Simulation summary

compound & symmetry & functional & result & lab value \\
\hline
NaCuAs & P6_3/mmc, No. 194 & DFT (PBE) & volumetric mass density 4.212 g/cm3; mean distance to the closest neighbouring atom 2.640 Å; unit-cell parameter a 4.056 Å; lattice constant c 8.937 Å; ⟨dNN⟩ (Cu site, 3-fold coordination) 2.341 Å & - \\
KAgO & I4/mmm, No. 139 & DFT (PBEsol) & volumetric mass density 4.172 g/cm3; mean distance to the closest neighbouring atom 2.245 Å; unit-cell parameter a 9.760 Å; lattice constant c 5.447 Å; ⟨dNN⟩ (Ag site, 2-fold coordination) 2.035 Å & a = 9.925, c = 5.458 Å (diffraction); KAgO (tetragonal, I-4): density = 4.04 g/cm³ (X-ray density) \\